First-principles data

formula; space group; case; method; result; experimental value
Be₃Zn₃S₅Se; P3m1, No. 156; -1% biaxial strain in the (0001) plane; r²SCAN+D3(BJ); calculated minimum direct band gap 2.767 eV; -
Li₃MoO₃F₃; R3, No. 146; +2% biaxial strain in the (0001) plane; DD-PBE0; calculated minimum direct band gap 7.465 eV; -
HfSnS₃Se; Cm, No. 8; on the lattice of HfPtS3Se; HSE06+D3(BJ); calculated minimum direct band gap 1.818 eV; -
InAlS₂; C2/c, No. 15; -; DFT (r2SCAN); calculated minimum direct band gap 1.119 eV; -
Mg₂YNbO₆; R3, No. 146; -; hybrid DFT (HSE06); calculated minimum direct band gap 5.443 eV; -
YScInN₃; I4mm, No. 107; -0.8% biaxial strain in the (001) plane; HLE17; calculated minimum direct band gap 1.135 eV; -
Zn₄SSe₂Te; I4̄2m, No. 121; -3% uniaxial strain along [001]; hybrid DFT (HSE06); "calculated minimum direct band gap 2.287 eV; E(ε) − E(0) 3.331 meV/atom; uniaxial stress (tension positive) -1.386 GPa"; -
AuCuAl₂Te₄; I4̄2m, No. 121; -; HISS; "calculated minimum direct band gap 1.666 eV; directional harmonic mean hole mass ⟨1/mh*⟩⁻¹ 0.269 m_e"; -
GaAl3P2As2; Pmm2; at 6 GPa; TASK; calculated minimum direct band gap 2.220 eV; -
LiO; Pnma, No. 62; -; DFT (r2SCAN); calculated minimum direct band gap 3.531 eV; LiO (P63/mmc): optical gap 3.0 eV (powder, 295 K, UV/Vis diffuse reflectance)
LaScIn₂O₆; R3̄, No. 148; -1.6% uniaxial strain along [11-20]; PBEsol0; calculated minimum direct band gap 5.183 eV; -
CdZn₃SSe₃; P3m1, No. 156; on the lattice of MgZn3SSe3; DFT (r2SCAN); calculated minimum direct band gap 1.476 eV; -
ZrS₂; Pca2₁, No. 29; -; DFT (r2SCAN); calculated minimum direct band gap 1.458 eV; -
orthorhombic perovskite LaYO₃; -; +2.4% biaxial strain in the (001) plane, other dimensions held; hybrid DFT (HSE06); calculated minimum direct band gap 6.206 eV; -
Ga₃Al₂As₅; R3m, No. 160; -; hybrid DFT (HSE06); calculated minimum direct band gap 1.707 eV; Al0.40Ga0.60As (alloy, F-43m): band gap 1.92 eV (film, 296 K, band-edge photoluminescence peak energy, composition by AES)
ZnB2O4; C2/c; -; hybrid DFT (HSE06); calculated minimum direct band gap 6.805 eV; -
Li₂AgAuSnS₄; I222, No. 23; -; hybrid DFT (HSE06); calculated minimum direct band gap 2.013 eV; -
CsLiS; R3̄m, No. 166; -; DSH; calculated minimum direct band gap 2.867 eV; -
MgZnO₂; P4/nmm, No. 129; +3% uniaxial strain along [100], other dimensions held; rMS-RPBEl; calculated minimum direct band gap 2.694 eV; MgZnO2 (alloy, P63mc): band gap 4.5 eV (film)
Cs₂HgPbS₄; C2, No. 5; -; hybrid DFT (HSE06); calculated minimum direct band gap 2.087 eV; -
Mg₅SSe₄; Immm, No. 71; -; HISS; calculated minimum direct band gap 3.195 eV; -
ZnGa₂O₄; Imma, No. 74; -; EV93; calculated minimum direct band gap 1.800 eV; -
CsYHgBr₆; P312, No. 149; -; GW (G0W0@PBE); calculated minimum direct band gap 3.983 eV; -
Sr2SeTe; R-3m; -; MVS; calculated minimum direct band gap 3.116 eV; -